We ran PBE on BiAlPAs [P3m1] and found that its atomic volume is 28.4 Å³ per atom.

We ran rev-vdW-DF2 on HgZnTe$_{2}$ [R3m] ((0001)-plane biaxial strain: +1%) and found that its lowest zone-centre optic mode frequency (negative when imaginary) is 22.15 cm⁻¹.

We ran PBE on Li$_{2}$MgPb [Fm$\bar{3}$m] and found that its atomic volume is 19.9 Å³ per atom. As measured, it has a volume of 19.49 Å³/atom (diffraction).

We ran r2SCAN on alpha-titanium [P6$_{3}$/mmc] ((10$\bar{1}$0)-plane biaxial strain: -2.4%) and found that its electronic density of states near the Fermi level (within about 0.2 eV) is 0.929 states/eV per atom and its Fermi velocity averaged over the Fermi surface is 3.019 10⁵ m/s.

We ran PBE+D3(BJ) on NbPt$_{2}$S$_{6}$ [C2/m] and found that its atomic volume is 18.8 Å³ per atom.

We ran PBE on Mg6S3Se2Te [P3m1] and found that its ρ is 2.809 g/cm³, its mean distance to the closest neighbouring atom is 2.523 angstrom, its unit cell dimension a is 4.207 angstrom, its length of lattice vector c is 20.35 angstrom and its mean distance between the magnesium site and the 4 closest atoms is 2.570 angstrom.

We ran PBEsol on AuFeTe2 [Cm] (+3% uniaxial strain along [100]) and found that its atomic volume is 27.0 Å³ per atom.

When Ga$_{5}$AlN$_{6}$ [P31m] is calculated with LDA, the calculated E$_{g}$ (direct) is 2.050 eV.